r2SCAN meta-GGA gives a neutral Ag vacancy in Ag2CuTiS4 [No. 121] (40-atom cell) (remark: doubtful: the average over energy may be far from the value at the Fermi level itself, and can even change the other way) a mean density of states in a window of roughly ±0.4 eV centred on EF of 0.592 states/eV per atom.

HSE12s predicts that a (100)-oriented surface of Fe2Pd6Ag [No. 12] (8.1 Å film) has a calculated bandgap energy of 0.00 eV.

r2SCAN meta-GGA predicts that a (001)-oriented surface of Zr2BN [No. 63] (6.4 Å film) has an E_surf of 2.57 J m-2.

PBEsol+SOC predicts that Tl3FeCl5 [No. 69] has a largest atomic spin magnetic moment of 3.345 Bohr magnetons and a magnitude of the largest atomic orbital magnetic moment of 0.146 Bohr magnetons.

rVV10 predicts that Sb6S4Te5 [Cm] has an E_form of -0.19 eV/atom.

MS-PBEl predicts that P on the O site in MoOCl3 [No. 5] (1 in 6) (remark: doubtful: it includes the strain energy of another functional's geometry) has a substitution energy of 3.96 eV.

rev-vdW-DF2 gives I on the Te site (3-fold site) in BiTeO4 [No. 1] (1 in 8) (remark: doubtful) a total spin moment per cell of 0.329 Bohr magnetons and a largest atomic spin magnetic moment of 0.063 Bohr magnetons.

SCAN gives Hf6VCN6 [No. 139] (remark: doubtful: it includes the strain energy of another functional's geometry) an E_form of -1.74 eV/atom.

HSEsol gives a (100)-oriented surface of AcZnAsO [No. 129] (8.3 Å film) a calculated lowest direct band-gap energy E_dir of 1.695 eV.

HSE06 hybrid DFT gives a (001)-oriented surface of Co2Ni [No. 141] (15.5 Å film) (remark: doubtful: the run may have ended in a false, metastable or unconverged electronic or spin state) a net spin moment of 1.55 Bohr magnetons per atom.

HSE06 hybrid DFT gives a (11-20)-oriented surface of ordered SnS0.2Te0.8 [No. 166] (4.4 Å film) a CBM depth below vacuum of 3.52 eV.

r2SCAN meta-GGA predicts that MgYPdAg [F-43m] has a volume per atom of 20.0 Å^3/atom.

r2SCAN meta-GGA gives MoGe2 [P6222] a volume per atom of 15.0 Å^3/atom. In experiments on MoGe2 (Pnma), the volume is 15.65 Å³/atom (diffraction).

HISS predicts that neutral Ti on the Pd site in Ti2PdAl8 [No. 123] (44-atom cell) has a mean density of states in a window of roughly ±0.4 eV centred on EF of 0.356 states/eV per atom.

r2SCAN meta-GGA predicts that Mo8IrRuPt4Ni2 [No. 44] has a volume per atom of 14.6 Å^3/atom.

DFT (PBEsol) predicts that Y3CoTe [No. 11] has an E_form of -0.68 eV/atom.